{"formula": "cubic Al4OsNi3", "sg": "Im-3m", "xc": "vdW-DF-C09", "mean atomic volume [Å³/atom]": 12}
{"formula": "L12 Ir3Zr", "sg": "Pm-3m", "expt.": "volume 15.29 Å³/atom (diffraction)", "xc": "LDA", "mean atomic volume [Å³/atom]": 15}
{"formula": "AlCu", "sg": "P4/mmm", "expt.": "AlCu (C2/m): volume 14.03 Å³/atom (diffraction)", "xc": "PET-OMAD-S (machine-learned potential)", "mean atomic volume [Å³/atom]": 13}
{"formula": "cubic W (tungsten)", "sg": "Im-3m", "expt.": "volume 15.85 Å³/atom (298 K, diffraction)", "xc": "LDA", "mean atomic volume [Å³/atom]": 15}
{"formula": "TiTaC2", "sg": "R-3m", "xc": "PBEsol", "mean atomic volume [Å³/atom]": 10}
{"formula": "GaInN2", "sg": "R-3m", "xc": "PET-MAD-S 1.6 (machine-learned potential)", "mean atomic volume [Å³/atom]": 11}
{"formula": "ringwoodite (magnesium orthosilicate)", "case": "-1.6% (001) biaxial strain", "expt.": "unstrained Mg2SiO4 (Fd-3m): volume 9.36 Å³/atom (diffraction)", "xc": "PET-MAD-S 1.6 (machine-learned potential)", "mean atomic volume [Å³/atom]": 9}
{"formula": "SrCaCd4P4", "sg": "C2/m", "xc": "PET-OMAD-S (machine-learned potential)", "mean atomic volume [Å³/atom]": 22}